Simulation summary

According to r²SCAN, tetragonal Zr3Sm2F16 (P422) has a static permittivity of 11.8. At the r2SCAN+rVV10 level, monoclinic CaICl2 (P2/m) shows a density of 2.90 g/cm³ and a cohesive energy of 3.59 eV/atom. At the r2SCAN, of the electrons alone, at long wavelengths level, trigonal Re2BaO8 (P-3m1) shows a refractive index of 1.646 and a birefringence of 0.042. According to phonons alone in r2SCAN, at 300 K, hexagonal PtLaP (P6_3/mmc) has a mean free path of electrons at 300 K in r2SCAN of 7.9 nm. According to GGA-PBEsol, hexagonal IrSr2SiC6 (P-6m2) has a volume of 14.5 Å³/atom. According to r2SCAN, for the best-conducting or the mean polarisation, rhombohedral InMg2Li2 (R-3m) (remark: above a zero of ε1 at 0.97 eV that is too damped to count) has an energy of the lowest plasmon for the best-conducting or the mean polarisation of 10.93 eV. According to r2SCAN+rVV10, monoclinic InBi2S4Cl (C2/m) has a mean electron mass of 0.48 m_e. At the rev-vdW-DF2 level, trigonal Li4H3 (P-3m1) shows an energy of formation of -0.35 eV/atom. At the GGA-PBEsol level, tetragonal Ta2O5 (I4_1/amd) shows a density of 7.61 g/cm³. Experimentally, Ta2O5 (rhombic) has a density of 8.2 g/cm³. At the GGA-PBEsol level, cubic ZrB12 (Fm-3m) shows a volume of 7.7 Å³/atom. Experimentally, it has a volume of 7.82 Å³/atom (293 K, diffraction). At the HSE level, SnICl2 (P-1) shows a calculated least direct gap of 2.67 eV. According to HSE, tetragonal La4O4TeSe (P4/mmm) has a calculated least direct gap of 2.87 eV. At the HSE level, CsClF2 (R-3m) shows an energy of formation of -1.71 eV/atom. At the r²SCAN level, Ba2NiPdH6 (Fm-3m) shows a net moment of 0.00 μB/atom. According to r2SCAN+rVV10, for the best-conducting or the mean polarisation, Hg2NbS2 (Cmc21) has an energy of the lowest plasmon for the best-conducting or the mean polarisation of 16.51 eV. At the HSE level, tetragonal CuLi2BN2 (P4_2/mnm) shows a calculated band gap of 3.41 eV.